DFT results

| compound | space group | system | method | volume [Å³/atom] | experiment |
|---|---|---|---|---|---|
| BaSrPd | R3m | - | r²SCAN+rVV10 | 42 | - |
| K3Rh9In3Sn8 | R-3m | - | r²SCAN+rVV10 | 23 | - |
| Cs2Cd2O3 | P21/c | - | r²SCANh | 21 | - |
| Ca3Ta2O8 | P-1 | - | HSE06 | 13 | - |
| Ti2Ru4SnSi | P4/mmm | - | r2SCAN | 14 | - |
| Li5CuCo3Si3O12 | Pc | - | r²SCAN+U | 10 | - |
| MgPt5Zn2 | I4/mmm | - | r2SCAN | 15 | - |
| CoSc2AsI2 | P3m1 | - | r²SCAN+rVV10 | 25 | - |
| Ta4ReC4 | I4/m | - | r2SCAN | 12 | - |
| C15 ZrFe2 | - | - | r2SCAN | 15 | volume = 14.83 Å³/atom (diffraction) |
| CaReB4 | Pbam | - | r2SCAN | 10 | - |
| Bi5Te6 | Cm | - | r²SCAN+rVV10 | 40 | - |
| YHf2Au7 | P4/mmm | - | r2SCAN | 19 | - |
| Ba10RuO11 | Immm | - | r2SCAN | 20 | - |
| Cu3Zr2N2S3 | R3m | - | r2SCAN | 15 | - |
| Ag2SiTe2Se | Cmc21 | - | r²SCAN+rVV10 | 28 | - |
| ThPaO4 | Fd-3m | - | r2SCAN | 14 | - |
| MgHg2 | P6_3/mmc | - | r²SCAN+rVV10 | 22 | MgHg2 (I4/mmm): volume = 21.60 Å³/atom (diffraction) |
| ZrNb3N4 | Pm-3m | - | r2SCAN | 11 | - |
| LiGa2Te4 | R-3m | no spin | r²SCAN+rVV10 | 29 | - |
| GaZrNbO6 | P321 | - | r2SCAN | 11 | - |
| La3As2Se | Immm | - | PBEsol | 28 | - |
| MoTe | P2_13 | - | r²SCANh | 20 | - |
| Nb2Ni3Si | P4_332 | - | r2SCAN | 13 | - |
| In3Sb4Se3 | P-3m1 | - | r2SCAN | 34 | - |
| Ba21P4S14 | C2/m | - | r²SCAN+rVV10 | 37 | - |
| MoCoNi2 | Pmmn | - | r2SCAN | 12 | - |
| Ta3Te2 | C2/m | - | r²SCAN+rVV10 | 24 | - |
| V3W2Pb2 | I4/mmm | - | r2SCAN | 19 | - |
| K3Sr2Ca2Bi3F20 | Cmmm | - | r2SCAN | 16 | - |
| LaBiIn2O6 | Pmn2_1 | - | HSE06 | 14 | - |
| Ga6Al7Sb13 | R3 | - | r²SCAN+rVV10 | 29 | - |